Calculated properties

We ran DFT (PBEsol) on Zn6S5Se (P3m1) (remark: without LO-TO splitting) and found that its highest Γ-point phonon frequency is 338 cm-1. When FeCoB2 (Pmn21) ((010) in-plane biaxial strain of +1.5%) is calculated with LAK, the magnetic moment per atom is 0.73 μB/atom. When GeSi5 (I-4m2) ((001) in-plane biaxial strain of -2.25%) is calculated with Tersoff (force field) (remark: without LO-TO splitting), the highest Γ-point phonon frequency is 543 cm-1. We ran WC on Na2PdC2 (P-3m1) (+1.2% biaxial strain in the (0001) plane) and found that its volume per atom is 18.5 Å³ per atom. We ran revPBE on InVGe2 (R3m) and found that its volume per atom is 20.2 Å³ per atom. We ran DFT (PBEsol) on a two-dimensional (2D) nanosheet of FeOCl (remark: not the ground state) and found that its average nearest-neighbour interatomic distance is 2.034 Å, its thickness between the outermost atoms is 5.081 Å, its cell parameter a is 3.212 Å, its lattice constant b is 3.723 Å and its ⟨dNN⟩ (Fe site, 6-fold coordination) is 2.114 Å. We ran PET-OMat-S (machine-learned potential) on Li2Ag4PtNi (R-3m) and found that its bulk modulus K is 88 GPa. When BaSrZr2O6 (Amm2) (initial symmetry: Cm (No. 8)) is calculated with DFT (PBE), the volume per atom is 14.9 Å³ per atom. We ran PET-OMat-S (machine-learned potential) on PbSn (I-4m2) (at 1 GPa) and found that its volume per atom is 30.2 Å³ per atom. When Sr2RuNbO6 (P4/mmm) (4.5 GPa) is calculated with DFT (PBEsol) (remark: doubtful), the DOS near EF (about ±0.2 eV) is 0.276 states/eV per atom, the spin polarisation in the vicinity of the Fermi level is -1.82 % and the maximum local spin moment is 0.410 μ_B. We ran PET-OMat-S (machine-learned potential) on ScBi2FeO6 (R3) (+1.5% uniaxial deformation along [0001]) (remark: not the ground state) and found that its volume per atom is 13.6 Å³ per atom. We ran rev-vdW-DF2 on BeCl2 (P-3m1) and found that its volume per atom is 17.3 Å³ per atom. As measured, BeCl2 (Ibam) has a volume of 22.58 Å³/atom (diffraction). We ran HSE06@PBE on AlTaO4 (C2/m) (-3% biaxial (001) strain at constant perpendicular cell length) and found that its calculated minimum vertical band gap is 6.431 eV. We ran mBJ on Al2TaNbO8 (Cm) ((001) in-plane biaxial strain of +0.75%) and found that its calculated minimum vertical band gap is 4.499 eV. We ran DFT (PBEsol) on ZrTi5N6 (C2/m) (+1.5% uniaxial strain along [100]) and found that its DOS near EF (about ±0.4 eV) is 0.412 states/eV per atom, its strain-induced change in total energy is 2.791 meV per atom and its uniaxial stress (tension positive) is 6.208 GPa. When wurtzite ZnSe (P63mc) (+2% biaxial strain in the (0001) plane, other dimensions held) is calculated with HSE06@PBE, the calculated energy band gap is 1.99 eV. Experimentally, unstrained ZnSe (wurtzite, P63mc) has a band gap of 2.8 eV (300 K, direct). We ran PBEsol+D3 on Ga3Al2As5 (R3m) and found that its volume per atom is 22.9 Å³ per atom. We ran r²SCAN+D4 on a two-dimensional (2D) nanosheet of InS (uniaxially strained in-plane by +1.6%, normal to a shortest lattice vector) (remark: doubtful) and found that its reciprocal of the direction-averaged inverse hole effective mass is 3.410 m0. When Sb2Te3 (R-3m) is calculated with r²SCAN+D4, the volume per atom is 33.0 Å³ per atom. As measured, Sb2Te3 (R-3m) has a volume of 31.97 Å³/atom (302 K, diffraction). We ran DFT (r2SCAN) on PbZnSe2 (P3m1) (2 GPa) and found that its conduction-band effective mass is 0.36 m0. When a sheet of SnGeBi4Te8 is calculated with DFT (PBEsol), the calculated energy band gap is 0.59 eV. We ran Stillinger-Weber (force field) on wurtzite ZnTe (P63mc) and found that its bulk modulus K is 51 GPa. In experiments on ZnTe (F-43m), the bulk modulus is 50 GPa. We ran DFT (PBEsol) on TiCrN2 (P2/m) (applied [001]–[010] shear of +3%) and found that its DOS near EF (about ±0.4 eV) is 0.430 states/eV per atom, its spin polarisation in the vicinity of the Fermi level is 0.97 %, its maximum local spin moment is 2.207 μ_B, its strain-induced change in total energy is 5.184 meV per atom and its tangential stress is 6.237 GPa. When TiWO5 (Pmn21) (at 6 GPa) is calculated with DFT (PBEsol), the volume per atom is 12.7 Å³ per atom.